{"formula": "Ca3B2N4", "sg": "C2/m, No. 12", "xc": "HSE06", "computed Eg^dir [eV]": 3.72}
{"formula": "NaIO3", "sg": "R3c, No. 161", "xc": "r²SCAN+rVV10", "computed energy band gap [eV]": 3.05}
{"formula": "CeIr2", "sg": "Fd-3m", "case": "no spin", "xc": "GGA-PBE", "formation energy [eV/atom]": -0.77}
{"formula": "S2O7I3Cl3", "sg": "P1, No. 1", "xc": "r²SCAN+D4", "formation energy [eV/atom]": -0.75}
{"formula": "alpha-Sr2CrO4", "case": "double counting: following, kelvin: 600", "expt.": "Sr2CrO4 (I4/mmm): band gap 0.3 eV (film, in-plane optical conductivity)", "xc": "PBEsol+DMFT at 600 K, paramagnetic", "paramagnetic DFT+DMFT gap [eV]": 0.0, "DMFT mass enhancement 1/Z": 3.9, "Sommerfeld coefficient γ per formula unit from DMFT [mJ/(mol K²)]": 94.3, "maximum persistent local magnetic moment along one axis in the paramagnetic state (DMFT) [μB]": 1.9, "largest equal-time local moment along one axis in DMFT [μB]": 2.30}
{"formula": "Ag(IO3)2", "sg": "P21", "xc": "r²SCAN+rVV10", "maximum local moment m_max [μB]": 0.47, "net magnetization [T]": 0.00, "FM stabilisation energy against the most favourable competing order [meV per magnetic atom]": -2.1}
{"formula": "Sr2ZnO2Cl2", "sg": "I4/mmm, No. 139", "xc": "HSEsol", "computed Eg^dir [eV]": 5.03, "ρ [g/cm3]": 4.67, "energy above the convex hull of competing phases [meV/atom]": 10}
{"formula": "CuPd2Br2Cl4", "sg": "P-1, No. 2", "xc": "r²SCAN+rVV10", "maximum local moment m_max [μB]": 0.58, "net magnetization [T]": 0.00, "FM stabilisation energy against the most favourable competing order [meV per magnetic atom]": -3}
{"formula": "SbCl3F2", "sg": "I4, No. 79", "expt.": "volume 24.89 Å³/atom (diffraction)", "xc": "r²SCAN+D4", "cell volume per atom [Å³/atom]": 24.7}
{"formula": "U2ReC2", "sg": "I4/mmm, No. 139", "case": "nonmagnetic calculation", "xc": "r²SCAN", "formation energy [eV/atom]": -0.17}
{"formula": "VCrAs2", "sg": "P4/mmm, No. 123", "xc": "r²SCAN", "ρ [g/cm3]": 6.14, "energy above the convex hull of competing phases [meV/atom]": 177, "cohesive energy of the solid [eV/atom]": 3.83, "D(EF) [per eV per atom]": 0.29}
{"formula": "Sr4SiIBr3", "sg": "C2/m, No. 12", "xc": "r²SCAN", "cell volume per atom [Å³/atom]": 37.6}
{"formula": "RbCu4S4", "sg": "I4/m, No. 87", "xc": "r²SCAN", "formation energy [eV/atom]": -0.48}
{"formula": "K3Nb3V2O14", "sg": "P-3m1, No. 164", "xc": "r²SCAN", "cell volume per atom [Å³/atom]": 15.4}
{"formula": "CaAlBO4", "sg": "I-4, No. 82", "xc": "r²SCAN", "ρ [g/cm3]": 2.89, "cohesive energy of the solid [eV/atom]": 6.41}
{"formula": "Ca2Al2(B2O5)(BO3)2", "sg": "P-1, No. 2", "xc": "r²SCAN", "ρ [g/cm3]": 2.53, "energy above the convex hull of competing phases [meV/atom]": 83, "cohesive energy of the solid [eV/atom]": 6.50}
{"formula": "PdSeS", "sg": "P2_1/c, No. 14", "xc": "r²SCAN+rVV10", "magnetic moment [μB/atom]": 0.00}
{"formula": "KNa2Hg3Sb3", "sg": "P-62m, No. 189", "xc": "HSEsol", "ρ [g/cm3]": 6.07, "energy above the convex hull of competing phases [meV/atom]": 79}
{"formula": "Cs2PbO3", "sg": "Cmcm, No. 63", "xc": "HSE06", "computed energy band gap [eV]": 2.95}
{"formula": "ScAs", "sg": "F-43m", "expt.": "ScAs (Fm-3m): formation enthalpy -268 kJ/mol, or -1.39 eV/atom (298 K, thermochemical tables)", "xc": "HSE06", "formation energy [eV/atom]": -1.04}
{"formula": "Ta2Si", "sg": "I4/mcm", "case": "(211) surface", "xc": "r²SCAN", "WF [eV]": 4.39}
{"formula": "LiMg2Pd", "sg": "Fm-3m, No. 225", "xc": "GGA-PBE", "magnetic moment [μB/atom]": 0.00}
{"formula": "Mg3IrO6", "sg": "R3, No. 146", "xc": "r²SCAN", "ρ [g/cm3]": 5.74, "cohesive energy of the solid [eV/atom]": 5.00}
{"formula": "Rb3HgF5", "sg": "P4/mmm, No. 123", "xc": "HSE06", "computed energy band gap [eV]": 3.32}